Ru2FeSn in Fm-3m | GGA-PBE | density of states within about 0.2 eV of the Fermi level: 0.554 states/eV per atom | mean Fermi velocity: 3.770 10⁵ m/s | spin polarisation near the Fermi level: 58.87 % | largest spin moment on one atom: 3.078 μB [experiment: ordered moment 3.16 μB (for Fe, at 15 K, by neutron diffraction, on a powder)]